Pb$_2$HfZrO$_6$ (R3, No. 146)
functional: r2SCAN
volume: 17.4 Å³ per atom

BaPb$_3$S$_4$ (Cmmm, No. 65), +1.6% uniaxial strain along [010], other dimensions held
functional: r2SCAN
energy relative to the unstrained cell: 2.668 meV/atom
uniaxial stress, positive in tension: 1.827 GPa

HfAuCu$_4$ (F-43m, No. 216), +1% biaxial strain in the (001) plane
functional: mBEEF
density of states within about 0.2 eV of the Fermi level: 0.489 states/eV per atom

Mg$_2$GeO$_4$ (magnesium orthogermanate) (Fd-3m, No. 227), -3% uniaxial strain along [001]
functional: r2SCAN
calculated smallest direct gap: 4.190 eV
experimental value: Mg2GeO4 (spinel, Fd-3m): optical gap = 5.1 eV (film, spectroscopic ellipsometry)

wurtzite indium arsenide (P6$_3$mc, No. 186)
functional: HSE06
calculated smallest direct gap: 0.419 eV
experimental value: InAs (wurtzite, P63mc): band gap = 0.48 eV (nanostructure, 10 K, polarized photocurrent spectroscopy)

CaAgSeCl (R-3m, No. 166)
functional: rVV10
elastic constant C13: 29.94 GPa
elastic constant C33: 31.60 GPa
elastic constant C44: 23.06 GPa
Poisson's ratio (Hill average): 0.310

Nb$_3$Mo$_3$Pt$_2$ (R32, No. 155)
functional: r2SCAN
remark: without LO-TO splitting
highest zone-center phonon frequency: 272 cm⁻¹

BaAuZnIn (R3m, No. 160)
functional: vdW-DF3-opt2
calculated band gap: 0.00 eV

YNbO4 (I41/amd), on the lattice of YVO4
functional: r2SCAN
remark: without LO-TO splitting
highest zone-center phonon frequency: 986 cm⁻¹
experimental value: unstrained YNbO4 (M fergusonite (monoclinic), C2/c): highest zone-centre phonon = 815 cm⁻¹ (powder, Raman-active modes only, Raman spectroscopy)

In$_4$GaAs$_5$ (I-4, No. 82)
functional: r2SCAN
remark: without LO-TO splitting
highest zone-center phonon frequency: 241 cm⁻¹
experimental value: In0.8Ga0.2As (alloy, F-43m): highest zone-centre phonon = 250 cm⁻¹ (far-infrared reflectivity)

InAl$_5$AsSb$_5$ (P3m1, No. 156), at 6 GPa
functional: PBEsol
lowest optical phonon at the zone centre (negative if imaginary): 26.29 cm⁻¹

SrAg$_4$Sb$_2$ (R-3m, No. 166)
functional: PBEsol
remark: without LO-TO splitting
highest zone-center phonon frequency: 151 cm⁻¹

In$_2$Ga$_4$NP$_4$As (P1, No. 1)
functional: PBEsol
remark: without LO-TO splitting
highest zone-center phonon frequency: 537 cm⁻¹

MgCN$_2$ (magnesium cyanamide) (R-3m, No. 166)
functional: HSE06
calculated band gap: 5.08 eV

TiCuIn (P63/mmc)
functional: MACE-MPA-0 (machine-learned potential)
bulk modulus: 98 GPa

CdSb$_2$ (Pna2$_1$, No. 33)
functional: HSE06
calculated smallest direct gap: 1.177 eV

Heusler NbCo2Al (Fm-3m)
functional: BEEF-vdW
density of states within about 0.2 eV of the Fermi level: 0.268 states/eV per atom
mean Fermi velocity: 3.599 10⁵ m/s
spin polarisation near the Fermi level: 94.60 %
largest spin moment on one atom: 1.044 μB
experimental value: ordered moment = 0.67 μB (for Co)

Zn$_2$Cd$_2$SeS$_3$ (P1, No. 1)
functional: PBEsol
lowest optical phonon at the zone centre (negative if imaginary): 46.22 cm⁻¹

Zn$_2$PAt (I-42d, No. 122)
functional: PBEsol
remark: doubtful
mean electronic relative permittivity: 8.672
long-wavelength refractive index (mean over directions): 2.945

Hf$_2$ZrCN$_2$ (P3m1, No. 156), +1.5% uniaxial strain along [11-20]
functional: PBEsol
density of states within about 0.2 eV of the Fermi level: 0.270 states/eV per atom
energy relative to the unstrained cell: 3.427 meV/atom
uniaxial stress, positive in tension: 6.153 GPa

AgZnHgI$_5$ (P1, No. 1)
functional: AM05+U
remark: doubtful: it includes the strain energy of another functional's geometry
energy of mixing from AgHg2I5 and AgZn2I5 in the P1 structure: -6.793 meV/atom

Ru$_2$CuPtO$_8$ (Immm, No. 71), -0.5% biaxial strain in the (100) plane
functional: r²SCAN+SOC
density of states within about 0.4 eV of the Fermi level: 0.586 states/eV per atom
energy relative to the unstrained cell: 0.579 meV/atom
mean in-plane stress, positive in tension: -1.662 GPa

Ge$_2$Si$_2$C (R3m, No. 160)
functional: PBEsol
elastic constant C33: 238.7 GPa
elastic constant C44: 43.58 GPa
Poisson's ratio (Hill average): 0.281
Vickers hardness (empirical estimate): 7.412 GPa
longitudinal speed of sound in a polycrystal: 6.166 km/s
transverse speed of sound in a polycrystal: 3.404 km/s

Ga$_4$AlP$_3$As$_2$ (R3m, No. 160), -3% biaxial strain in the (10-10) plane
functional: HSE06
calculated smallest direct gap: 1.854 eV

LiAg2Al3O6 (C2/m), on the lattice of LiAg2Ga3O6
functional: PBEsol
static dielectric constant: 11.3

CdPbSn$_2$Te$_4$ (P2/m, No. 10)
functional: PBEsol
bulk modulus: 48 GPa

Al$_5$AgSe$_8$ (F-43m, No. 216)
functional: PBEsol
birefringence (extraordinary less ordinary index): 0.000

LuCuSi (P6$_3$mc, No. 186), +3% biaxial strain in the (0001) plane
functional: WC
density of states within about 0.2 eV of the Fermi level: 0.167 states/eV per atom
energy relative to the unstrained cell: 21.03 meV/atom
mean in-plane stress, positive in tension: 6.502 GPa

BiGaSeTe$_2$ (R-3m, No. 166)
functional: r²SCAN+rVV10
volume: 29.3 Å³ per atom

BaZrN$_2$ (R-3m, No. 166)
functional: HSE06
remark: doubtful
calculated band gap: 0.48 eV
experimental value: BaZrN2 (P4/nmm): band gap = 1.97 eV (polycrystal, optical absorption edge)

Zr$_2$MoC (P-6m2, No. 187)
functional: SevenNet-0 (machine-learned potential)
formation energy: -0.31 eV per atom

Ti$_2$NiAg (P4/mmm, No. 123)
functional: vdW-DF-cx
density of states within about 0.2 eV of the Fermi level: 1.244 states/eV per atom
mean Fermi velocity: 2.793 10⁵ m/s